DFT results

Crystal, Space group, Case, Method, Remark, Result, measured
AlVSe4, I-4, +1.2% biaxial strain in the (001) plane, PBEsol, -, volume 25.5 Å³ per atom, -
MnRuCo2Ge2, P-3m1, -, LDA, -, magnetic moment 0.84 μB per atom, -
CaZrPt4, F-43m, -, PBE, doubtful: it includes the strain energy of another functional's geometry, formation energy -0.80 eV per atom, -
high-pressure clinoenstatite (MgSiO3), C2/c, -, SevenNet-0 (machine-learned potential), -, formation energy -2.83 eV per atom, "MgSiO3 (enstatite (α1), Pbca): formation enthalpy = -1550 kJ/mol, or -3.213 eV/atom (298 K)"
tetragonal SiS2, -, -3% uniaxial strain along [100], PBEsol, -, "energy relative to the unstrained cell 1.924 meV/atom; uniaxial stress, positive in tension -0.933 GPa", -
SnSi2C3, I-4m2, +1.2% biaxial strain in the (001) plane, HSE06@PBE, -, theoretical smallest direct gap 2.621 eV, -
Cd2Zn2S3Se, P3m1, -, PBEsol, -, formation energy -0.67 eV per atom, -
MnWO4, P2/c, -, PBE+U, -, formation energy -2.23 eV per atom, "formation enthalpy = -1305 kJ/mol (monoclinic, 298 K)"
K2TaSbO6, Fm-3m, -, PBEsol, -, bulk modulus 185 GPa, -
GdYP2, R-3m, -, PBE, -, theoretical band gap 0.00 eV, -
CdZnSSe, R3m, -0.5% biaxial strain in the (0001) plane, Stillinger-Weber (force field), -, volume 23.4 Å³ per atom, -
InSb, Pmmn, "-2.25% uniaxial strain along [100], other dimensions held", PBE, -, density of states within about 0.2 eV of the Fermi level 0.407 states/eV per atom; mean Fermi velocity 10.54 10⁵ m/s, -
WMoSe4, -, two-dimensional (2D) nanosheet, r²SCAN, -, hole mass (harmonic mean over directions) 0.506 m_e, -
K4ZnP2, R-3m, +1% biaxial strain in the (0001) plane, PBEsol, -, volume 33.8 Å³ per atom, unstrained K4ZnP2 (R-3m): volume = 34.53 Å³/atom (diffraction)
cotunnite TiO2, -, -, r²SCAN, without LO-TO splitting, highest zone-center phonon 709 cm⁻¹, "TiO2 (rutile, P42/mnm): highest zone-centre phonon = 826 cm⁻¹ (single crystal, B2g mode)"
ZrSiC2, P3m1, -, MACE-MPA-0 (machine-learned potential), without LO-TO splitting, highest zone-center phonon 739 cm⁻¹, -
Sb4Se5S, -, "two-dimensional (2D) nanosheet, -0.8% uniaxial strain in its plane, at right angles to a shortest lattice vector", r²SCAN, -, ionization energy 5.91 eV, -
TaTi2N3, P-6m2, -, PBE, -, density 8.589 g/cm³; mean distance to the nearest neighbour 2.177 Å; lattice constant a 2.927 Å; lattice constant c 8.304 Å; mean distance from the Ti site to its 6 nearest neighbours 2.176 Å, -
FeNiB2, P21/m, +0.8% uniaxial strain along [001], PET-OMat-S (machine-learned potential), -, volume 8.0 Å³ per atom, -
CdPSe3, -, "two-dimensional (2D) nanosheet, +1% biaxial strain in its plane", PBEsol, -, lowest optical phonon at the zone centre (negative if imaginary) 11.69 cm⁻¹, -
CaSnCdO3, P4mm, on the lattice of CaSnZnO3, rev-vdW-DF2, -, theoretical band gap 0.00 eV, -
LaBi2FeO6, R3, -, LAK, doubtful, hole mass (harmonic mean over directions) 1.875 m_e, -
Tl2CdGeTe4, I-42m, -, HSE06@PBE, -, theoretical smallest direct gap 0.892 eV, -
CsNiCl3, P63/mmc, +2.4% uniaxial strain along [0001], MACE-MPA-0+D3(BJ) (machine-learned potential), -, volume 27.2 Å³ per atom, "unstrained CsNiCl3 (P63/mmc): volume = 25.93 Å³/atom (100 K, diffraction)"